Simulation summary

Ag3Au (Pm-3m), on the lattice of Ag3In; r²SCAN; electronic density of states near the Fermi level (within about 0.2 eV): 0.277 states/eV per atom
ordered In0.5Al0.5N (R-3m); GGA-PBE (remark: doubtful: it includes the strain energy of another functional's geometry); ΔHf: -0.32 eV per atom
zinc selenide (P63mc), using the MnSe cell parameters; GGA-PBE; bulk modulus B: 34 GPa [lab value: unstrained ZnSe (zincblende, F-43m): bulk modulus = 62.4 GPa]
rutile TiO2 (P42/mnm), -2% uniaxial strain along [001]; GGA-PBE; volume: 10.6 Å³/atom [lab value: unstrained TiO2 (P42/mnm): volume = 10.38 Å³/atom (diffraction)]
HfSnSi2O8 (I-4m2), -1% biaxial strain in the (110) plane; GGA-PBEsol; length of lattice vector a: 6.548 Å; lattice parameter c: 5.945 Å; ρ: 6.273 g/cm³; average nearest-neighbor distance ⟨dNN⟩: 1.706 Å; shortest Hf–neighbor distance in the first coordination shell: 2.095 Å; maximum first-shell bond length around hafnium: 2.226 Å
CoGa3 (P42/mnm), ε_[001] = -1.5%, uniaxial; r²SCAN; calculated band gap Eg: 0.00 eV [lab value: unstrained CoGa3 (tetragonal, P42/mnm): band gap = 0 eV (a metal, no gap)]
BiSbCl6, sheet; LAK; E_vac − E_CBM: 4.01 eV
LiMg14Ti (Amm2); PET-OMat-S (machine-learned potential); volume: 22.1 Å³/atom